At the r²SCAN level, BBeTi in No. 187 shows a magnetization M of 0.00 Bohr magnetons per atom.

According to HSE, CsClF4 in Cmmm has a heat of formation of -1.39 eV per atom.

Measurements on MgO3Ti (R-3) find a highest zone-centre phonon of 714 cm⁻¹ (powder, 293 K, Raman spectroscopy). According to HSE, geikielite (MgO3Ti) in No. 148 (remark: without LO-TO splitting) has a highest phonon wavenumber at q = 0 (without LO–TO splitting) of 727 cm⁻¹.

According to G0W0 from r2SCAN, GaRbSe2 in No. 15 (start: r²SCAN) has a minimum direct G0W0 band gap (r2SCAN starting point) of 4.15 eV and an offset of the smallest direct gap above the band gap in G0W0 starting from r2SCAN of 0.04 eV.

At the r2SCAN+rVV10 level, I2Pb in No. 62 shows a frequency of the lowest-lying optical mode of 24 cm⁻¹ and a highest vibrational frequency of 117 cm⁻¹.

At the r²SCAN level, Ca4MnO6 in No. 167 shows a site magnetic moment (max.) of 2.49 μB, a magnetisation μ_0M of 0.00 T and an energy advantage of parallel spin alignment over the best alternative arrangement of -4 meV per magnetic atom.

According to GGA-PBE, Ge3Sc2Y3 in No. 193 has a ρ_calc of 5.16 g/cm^3, a signed distance to the hull of all other phases (positive above) of -3 meV per atom, an E_coh of 4.85 eV per atom and a D(E_F) of 0.63 per eV per atom.

At the GGA-PBE level, B2Nb2Ti in No. 127 shows a ρ_calc of 6.87 g/cm^3, a signed distance to the hull of all other phases (positive above) of -10 meV per atom, an E_coh of 7.03 eV per atom and a D(E_F) of 0.67 per eV per atom.

At the GGA-PBEsol level, PtRa in No. 194 shows an Allen–Dynes logarithmic average frequency of 6.5 meV and a product λ⟨ω²⟩ of EPC constant and mean square phonon frequency of 6 meV².

At the Boltzmann equation in PET-MAD, on a structure that the potential relaxed and DFT didn't level, O4TaY in No. 13 (temperature: 300) shows a fractional contribution of the wave-like channel to κ_ph at T = 300 K from the BTE using a machine-learning potential (MLP) of 5 %, a 4ph share of the total scattering rate of heat-carrying phonons at 300 K (phonon BTE with an ML potential) of 3 % and a phonon MFP at 50% of cumulative κ_L at 300 K from the Boltzmann transport equation with an MLIP of 25.5 nm.

At the GGA-PBEsol level, Ca2LiNpO6 in No. 14 (compare: mixture) shows a PBEsol band gap of 1.17 eV.

At the r²SCAN level, La2MgTl in No. 225 shows a heat of formation of -0.34 eV per atom.

At the r2SCAN+rVV10 level, KTaTe3 in No. 194 shows a solar absorptance of a flat surface of 61 %, a plasmonic FOM (−Re ε/Im ε) at 633 nm of 0.24, a reflectance R at λ = 633 nm of 41 %, a daylight transmittance at a film thickness of 10 nm of 62 % and a reflectance difference between polarizations at 633 nm of 26 points.

At the r2SCAN+rVV10 level, Ba3SiS in Pnma shows a magnetization M of 0.00 Bohr magnetons per atom.

At the Boltzmann equation in r2SCAN level, AuInS2 in R-3m (temperature: 300) shows a κ_l,avg (300 K, phonon BTE, r2SCAN) of 10.14 W/m·K.

At the r²SCAN level, Au2CaZn3 in No. 191 shows an average volume per atom of 18.3 Å³/atom.